r²SCAN predicts that Zn3CoTaN4 (#6) has a maximum local magnetic moment of 1.79 μB and a magnitude of the spin polarisation P at the Fermi energy of 42 %. r²SCAN predicts that LiTi2VN4 (I-4m2) has a rigidity modulus of 184 GPa and a Young's modulus of 442 GPa. r²SCAN+DMFT at 600 K with a fixed double counting, paramagnetic gives oP10-FeB4 an Eg (DMFT, paramagnetic) of 0.0 eV, a DFT+DMFT mass enhancement factor of 1.17, a largest instantaneous local magnetic moment along one axis from DMFT of 1.57 μB and a largest persistent on-site moment along one axis in the paramagnetic DMFT solution of 0.12 μB. In experiments on it, the band gap is 0 eV (a metal, no gap). r²SCAN+U gives Cu2MnTiO6 (#2) a density ρ of 5.37 g cm⁻³ and an energy relative to competing phases of 40 meV atom⁻¹. r²SCAN+U predicts that Ba2MnO3 (C2/c) has a cell volume per atom of 17.8 Å³ per atom. Experimentally, Ba2MnO3 (Cc) has a volume of 17.88 Å³/atom (diffraction). r²SCAN+rVV10 gives InTaF8 (#14) a net spin moment of 0.00 μB per atom. r²SCAN gives Ba2Bi2OSe4 (#12) a heat of formation of -1.48 eV atom⁻¹. r²SCAN gives GdV (#221) (remark: the magnetic order is undecided) a net spin moment of 3.73 μB per atom. r²SCAN+U predicts that Co5O4(AsO4) (#216) has a bulk modulus K of 170 GPa. r²SCAN gives the (310) facet of CuFeCr4S8 (#216) a specific surface energy of 1.01 J/m^2. r²SCAN+rVV10 predicts that La2Mg2Te5 (#115) has a cell volume per atom of 34.7 Å³ per atom. r²SCAN predicts that the (20-21) surface of Cr2Zn (P-3m1) has a work function Φ of 3.72 eV. r²SCAN+rVV10 predicts that Li5AgHg3Sb4 (#215) has a density ρ of 7.21 g cm⁻³, an energy relative to competing phases of 57 meV atom⁻¹, an E_coh of 2.22 eV atom⁻¹ and a density of states at the Fermi energy of 0.02 per eV per atom. r²SCAN+U gives LaAgRuO4 (#1) a maximum local magnetic moment of 1.54 μB, a magnetisation μ0M of 0.02 T and a magnitude of the spin polarisation P at the Fermi energy of 20 %. r²SCAN predicts that Mg4In2O6(O2) (#2) has a heat of formation of -2.24 eV atom⁻¹. r²SCAN predicts that BaSnNbN3 (#14) has a density ρ of 5.69 g cm⁻³, an energy relative to competing phases of 35 meV atom⁻¹ and an E_coh of 5.20 eV atom⁻¹.